{"compound": "trigonal Ga4Se3Te", "space_group": "P3m1", "method": "GLLB-SC", "electron band mass [m0]": 0.11}
{"compound": "tetragonal BrI5SiTl2", "space_group": "I4mm", "system": "keeping the Cs2SiBrI5 lattice", "method": "MACE-MPA-0 (machine-learned potential)", "remark": "without LO-TO splitting", "highest Γ-point phonon frequency [cm⁻¹]": 292}
{"compound": "tetra-auricupride (AuCu)", "method": "DFT-PBE", "softest optical mode frequency at q = 0 (negative if unstable) [cm⁻¹]": 143.4}
{"compound": "HgZnSTe", "space_group": "R3m", "method": "PET-OMat-S (machine-learned potential)", "c44 [GPa]": 16.01}
{"compound": "orthorhombic Mo2Se8TaW", "space_group": "Pmm2", "system": "shear strain of +1.12% between the [100] and [001] directions", "method": "PBE+D3(BJ)", "average nearest-neighbor distance ⟨dNN⟩ [Å]": 2.539, "shortest W–X distance (X in the first shell) [Å]": 2.536, "longest W–neighbour distance in the first coordination sphere [Å]": 2.544}
{"compound": "LiHfZr2", "space_group": "Pmm2", "method": "DFT-PBEsol", "cell length a [Å]": 3.016, "lattice parameter b [Å]": 5.033, "c [Å]": 5.503, "D_calc [g/cm³]": 7.312, "average nearest-neighbor distance ⟨dNN⟩ [Å]": 3.016, "shortest Hf–X distance (X in the first shell) [Å]": 3.016}
{"compound": "Ba2Cd2BiAsF2", "space_group": "P4mm", "system": "+1% biaxial strain in the (001) plane", "method": "HSE06@PBE", "theoretical smallest valence-to-conduction band gap at the same k-point [eV]": 0.966}
{"compound": "orthorhombic Al2As3In", "space_group": "C222", "method": "DFT-PBEsol", "harmonic mean of the directional hole effective masses [m0]": 0.174}
{"compound": "GaN", "space_group": "P63/mmc", "system": "started as P63/mmc", "measured": "GaN (wurtzite, P63mc): band gap = 3.4 eV (optical)", "method": "HSE06@PBE", "theoretical smallest valence-to-conduction band gap at the same k-point [eV]": 2.189}
{"compound": "orthorhombic Al3Co2CuW2", "space_group": "Pmmm", "system": "(100) in-plane biaxial strain of +1.5%, no out-of-plane cell relaxation", "method": "DFT-PBE", "density of states N(E) averaged over approximately EF ± 0.2 eV [states/eV per atom]": 0.826, "E(ε) − E(0) [meV/atom]": 6.949, "avg. in-plane stress (+ = tension) [GPa]": 5.346}
{"compound": "trigonal AlAsGaN", "space_group": "P3m1", "system": "uniaxial strain ∥ [11-20]: +1.2%", "method": "DFT-PBEsol", "cell length a [Å]": 3.517, "c [Å]": 5.974, "D_calc [g/cm³]": 4.776, "average nearest-neighbor distance ⟨dNN⟩ [Å]": 2.081, "shortest Ga–X distance (X in the first shell) [Å]": 1.969, "longest Ga–neighbour distance in the first coordination sphere [Å]": 1.969}
{"compound": "monoclinic AlGaInO6Sc", "space_group": "Cm", "system": "ε_biax = +2.4% in the (001) plane", "method": "DFT-PBEsol", "volume [Å³ per atom]": 12.2}
{"compound": "NbTaC2", "space_group": "P4/mmm", "method": "DFT-PBE", "cell length a [Å]": 3.170, "c [Å]": 4.476, "D_calc [g/cm³]": 11.00, "average nearest-neighbor distance ⟨dNN⟩ [Å]": 2.238}
{"compound": "cubic Fe", "space_group": "Fm-3m", "measured": "Fe (α, bcc, Im-3m): shear modulus = 84 GPa, Young's modulus = 207 GPa (298 K)", "method": "PET-OMat-S (machine-learned potential)", "Hill-averaged shear modulus GH [GPa]": 99.83, "Hill Young's modulus EH [GPa]": 229.1, "c11 [GPa]": 168.1, "c12 [GPa]": 78.25, "c44 [GPa]": 169.0}
{"compound": "tetragonal AlNi6Si", "space_group": "P4/mmm", "method": "DFT-PBE", "formation energy [eV/atom]": -0.45}
{"compound": "Ta2NbN3", "space_group": "Imm2", "system": "+3.6% uniaxial strain along [001]", "method": "PET-OMat-S (machine-learned potential)", "E(ε) − E(0) [meV/atom]": 23.64, "stress along the uniaxial loading direction (positive for tension) [GPa]": 18.48}